Cu replacing Au (Cu(Au)) in BaAu₂Sn [R-3m] (1/16 substitution) was studied in PET-OMAD-S (machine-learned potential), where its ΔE_sub equals 0.60 eV.
Within DFT-HSE06, neutral antisite S on the P sublattice (S(P)) in cobalt phosphosulfide (CoPS) [Pmn2₁] (24-atom supercell) is found to have a cell spin magnetic moment of 1 Bohr magnetons and a maximum atom-resolved spin moment of 0.526 Bohr magnetons.
Within DFT-PBEsol, a neutral vacancy on the Ir sublattice (V(Ir)) in IrRh [R-3m] (32-site supercell, μ_Rh at the Rh-rich limit) (remark: doubtful) is found to have a defect formation enthalpy ΔHf of 1.91 eV.
Within r2SCAN+rVV10, the ordered PbS₀.₅Se₀.₅ (001) surface [I4₁/amd] (t_film = 9.0 Å) is found to have a computed lowest direct band-gap energy E_dir of 0.927 eV. In the lab, bulk PbS0.5Se0.5 (alloy, Fm-3m) shows a band gap of 0.33 eV (300 K).
Within DFT (LDA), the (0001) surface of Cu3Si [P63/mmc] (10.2 Å film) is found to have a workfunction of 5.22 eV.
Within SOGGA, neutral antisite Al on the Co sublattice (Al(Co)) (site 1 of 2) in Ti₂IrRhCo₂Al₂ [P-4m2] (32-atom supercell) is found to have a density of states N(E) averaged over approximately EF ± 0.4 eV of 0.558 states/eV per atom, a spin polarisation near the Fermi level of 30.35 %, a cell spin magnetic moment of 7.863 Bohr magnetons and a maximum atom-resolved spin moment of 1.024 Bohr magnetons.
Within DFT-PBEsol, a neutral Ba vacancy in BaRhAl6 [P4/mmm] (32-atom cell, from the pure elements) (remark: doubtful) is found to have a defect formation enthalpy ΔHf of 3.23 eV.
Neutral antisite Ag on the Te sublattice (Ag(Te)) in Sc₆AgTe₂ [P-62m] (27-atom supercell) was studied in DFT (LDA), where its density of states N(E) averaged over approximately EF ± 0.4 eV equals 1.303 states/eV per atom.
Within DFT-r2SCAN, Sb replacing Bi (Sb(Bi)) in LaNiBi [P6₃/mmc] (1/12 substitution) is found to have a density of states N(E) averaged over approximately EF ± 0.4 eV of 0.482 states/eV per atom.
Sb replacing Sn (Sb(Sn)) (site 2 of 4) in Si₆CSn₄Ge [P1] (1/12 substitution) was studied in DFT-r2SCAN, where its density of states N(E) averaged over approximately EF ± 0.4 eV equals 0.160 states/eV per atom.
Sr₂PtPd₃Si₄ [C222] was studied in DFT-r2SCAN, where its a-axis length equals 6.044 angstrom, its unit-cell edge length b equals 6.060 angstrom and its c-axis length equals 10.10 angstrom.
the ordered PbS₀.₇₅Se₀.₂₅ (010) surface [P2₁/m] (t_film = 8.4 Å) was studied in HISS+SOC, where its computed lowest direct band-gap energy E_dir equals 1.763 eV.
Within DFT-r2SCAN, a neutral Cd vacancy (site 2 of 3) in Cd3HgSe3Te [P3m1] (32-atom cell) is found to have a computed largest spacing between adjacent energy levels near the Fermi level of 0.647 eV and a computed HOMO-LUMO gap of 0.000 eV.
Within SevenNet-0 (machine-learned potential), bismuth pyrotitanate (Bi₂Ti₂O₇) [C2/m] is found to have an E_form of -2.29 eV atom⁻¹.
Within DFT-r2SCAN, Mo replacing Mn (Mo(Mn)) in YbMnSb₂ [P4/nmm] (1/8 substitution) is found to have an a-axis length of 4.300 angstrom, a c-axis length of 10.62 angstrom, a mean dopant–neighbour distance over the 12 closest atoms of 3.101 angstrom and a volume change per atom of -0.770 %.
A neutral vacancy on the Sb sublattice (V(Sb)) (site 3 of 7) in In₄Al₃Sb₇ [Cm] (42-atom supercell) was studied in DFT-PBEsol, where its computed HOMO-LUMO gap equals 0.000 eV.
Within DFT-HSE06, a neutral vacancy on the In sublattice (V(In)) (site 2 of 3) in ordered In₀.₈₇₅Al₀.₁₂₅P [Fmm2] (32-atom supercell) is found to have a computed largest spacing between adjacent energy levels near the Fermi level of 1.421 eV and a computed HOMO-LUMO gap of 0.000 eV.
Sn substituting for Ga (site 3 of 7) in InGa7Te3Se5 [P3m1] (1 in 21) was studied in r2SCAN+D3(BJ), where its ΔE_sub equals 1.51 eV.
Within HSEsol, the VMo₁₁ (001) surface [Immm] (t_film = 19.8 Å) is found to have a density of states N(E) averaged over approximately EF ± 0.2 eV of 0.520 states/eV per atom.
Ta2Pd [P4/nmm] was studied in DFT-PBEsol, where its average volume per atom equals 16.6 Å³ per atom.
Within DFT-HSE06, CsZnAs [C2/m] is found to have a computed largest spacing between adjacent energy levels near the Fermi level of 1.671 eV and a computed HOMO-LUMO gap of 1.671 eV.
Ga replacing Si (Ga(Si)) (site 1 of 2) in Ta₂MoSi₂C₅ [P3m1] (1/8 substitution) was studied in PET-OMAD-S (machine-learned potential), where its ΔE_sub equals 0.91 eV.
Within WC, the Sr₂Ga₂Al (010) surface [C2/m] (t_film = 9.2 Å) (remark: doubtful: it includes the strain energy of another functional's geometry) is found to have a surface energy per unit area of 0.93 J m⁻².
Within DFT-r2SCAN, Mg₃PtAl₃Ge₂ [P-62m] is found to have an a-axis length of 6.744 angstrom and a c-axis length of 4.000 angstrom.
Within DFT-HSE06, the Ru₃PtAl₄ (11-20) surface [R-3m] (t_film = 4.2 Å) is found to have a density of states N(E) averaged over approximately EF ± 0.2 eV of 0.569 states/eV per atom.
Within DFT-HSE06, Hg substituting for Ga (site 1 of 3) in Ga7Te10 [R32] (1 in 14) is found to have a computed largest spacing between adjacent energy levels near the Fermi level of 1.624 eV and a computed HOMO-LUMO gap of 0.000 eV.
Within MS-B86bl, niobium diboride (NbB₂) [P6₃/mmc] is found to have an E_form of -0.65 eV atom⁻¹. As measured, NbB2 (P6/mmm) has a formation enthalpy of -181 kJ/mol (298 K, direct synthesis calorimetry).
Within DFT-r2SCAN, the Mg₄PdAu₂ (0001) surface [R-3m] (t_film = 7.3 Å) is found to have a workfunction of 3.42 eV.
Within DFT-r2SCAN, the VAlF₅ (001) surface [Immm] (t_film = 7.6 Å) is found to have a CBM depth below vacuum of 4.39 eV.
Within r2SCAN+rVV10, Pb replacing Ru (Pb(Ru)) (site 2 of 3) in BiRu₃O₆ [R3] (1/9 substitution) is found to have a density of states N(E) averaged over approximately EF ± 0.4 eV of 0.558 states/eV per atom.
Within DFT (LDA), a neutral vacancy on the Br sublattice (V(Br)) in Rb₂PdI₂Br₄ [I4/mmm] (36-atom supercell) is found to have a computed HOMO-LUMO gap of 0.187 eV.
Within PET-OMAD-S (machine-learned potential), ScAsSe [Pnma] is found to have a compression modulus of 87 GPa.